Simulation summary

delafossite CuAlO2 [R-3m] | GGA-PBEsol | shear modulus (Hill average) 82.27 GPa | Young's modulus (Hill average) 214.5 GPa | elastic constant C11 301.8 GPa | elastic constant C12 76.85 GPa | elastic constant C13 94.27 GPa
As2 B1 Ga1 [R3m, no. 160], biaxial ε$_∥$ = +2.4%, (0001) plane | GGA-PBEsol | shear modulus (Hill average) 59.66 GPa | Young's modulus (Hill average) 142.8 GPa | elastic constant C11 147.6 GPa | elastic constant C12 34.62 GPa | elastic constant C13 35.87 GPa
Cd1 Se1 [Cmc2$_1$, no. 36] | PET-OMAD-S (machine-learned potential) | shear modulus (Hill average) 14.18 GPa | Young's modulus (Hill average) 38.96 GPa | elastic constant C11 70.66 GPa | elastic constant C12 44.71 GPa | elastic constant C13 37.21 GPa | elastic constant C33 82.01 GPa; vs observed: Cd1 Se1 (P63mc): shear modulus = 15.3 GPa, Young's modulus = 42.17 GPa (polycrystal, 295 K, from pulse-echo speeds of sound)
Al2 Ni1 Ru1 [Fm-3m, no. 225] | PET-OMAD-S (machine-learned potential) | shear modulus (Hill average) 90.18 GPa | Young's modulus (Hill average) 232.4 GPa | highest zone-centre vibration of the computed cell 343.0 cm⁻¹ | energy of mixing from RuAl and NiAl in the Pm-3m structure -25.21 meV/atom | Poisson's ratio (Hill average) 0.289 | longitudinal speed of sound in a polycrystal 6.516 km/s
hexagonal LaCl$_3$ | GGA-PBE | shear modulus (Hill average) 15.95 GPa | Young's modulus (Hill average) 40.97 GPa | elastic constant C11 43.35 GPa | elastic constant C12 17.31 GPa | elastic constant C13 28.06 GPa
Ag1 Ca2 Pd2 [Immm, no. 71] | PET-OMAD-S (machine-learned potential) | shear modulus (Hill average) 24.82 GPa | Young's modulus (Hill average) 66.58 GPa | Poisson's ratio (Hill average) 0.341 | longitudinal speed of sound in a polycrystal 4.045 km/s | transverse speed of sound in a polycrystal 1.987 km/s | elastic Debye temperature 240.1 K
NaCl-type ScS | MACE-MPA-0 (machine-learned potential) | shear modulus (Hill average) 62.18 GPa | Young's modulus (Hill average) 155.8 GPa | elastic constant C11 262.7 GPa | elastic constant C12 26.53 GPa | elastic constant C44 39.27 GPa | Poisson's ratio (Hill average) 0.253
Ga1 N3 Sc1 Y1 [P3m1, no. 156] | PET-MAD-S 1.6 (machine-learned potential) | shear modulus (Hill average) 82.92 GPa | Young's modulus (Hill average) 216.8 GPa | elastic constant C11 345.9 GPa | elastic constant C12 135.2 GPa | elastic constant C13 87.23 GPa | elastic constant C33 375.8 GPa